DFT (LDA) predicts that hexagonal PdIn (space group P6/mmm, no. 191) has an average volume per atom of 19.3 Å³/atom.
DFT (PBEsol) predicts that tetragonal Hf4AgGa (space group I422, no. 97) has an average volume per atom of 19.6 Å³/atom.
hybrid DFT (HSE06) predicts that Fe3GaSi2 (space group P6/mmm) (-0.8% biaxial strain in the (0001) plane) has an average volume per atom of 13.9 Å³/atom.
rVV10 predicts that 1T-ZrTe2 has an average volume per atom of 31.3 Å³/atom.
DFT (PBEsol) gives monoclinic Hf6Al3CN2 (space group C2/m, no. 12) an average volume per atom of 15.7 Å³/atom.
EAM (force field) gives tetragonal Pt3Au (space group P4/mmm, no. 123) an average volume per atom of 15.6 Å³/atom.
PET-OMAD-S (machine-learned potential) gives cubic CaZnAl4 (space group F-43m, no. 216) an average volume per atom of 19.2 Å³/atom.
DFT (PBEsol) predicts that cubic Ni2PbO4 (space group Fd-3m, no. 227) (remark: doubtful) has an average volume per atom of 11.6 Å³/atom.
DFT (PBEsol) predicts that 15R-SiC (-1.6% [11-20] uniaxial strain) has an average volume per atom of 10.2 Å³/atom. In experiments on unstrained SiC (P3m1), the volume is 10.35 Å³/atom (diffraction).
PET-MAD-S 1.6+D3(BJ) (machine-learned potential) predicts that 2H-SnS2 (space group P-3m1, no. 164) has an average volume per atom of 22.9 Å³/atom.
PET-MAD-S 1.6 (machine-learned potential) predicts that orthorhombic Cd2HgZnSe3S (space group Pmm2, no. 25) ((001) in-plane biaxial strain of -1.2%) has an average volume per atom of 26.2 Å³/atom.
DFT (LDA) predicts that ZnInGaTe2Se2 (space group C2) has an average volume per atom of 27.5 Å³/atom.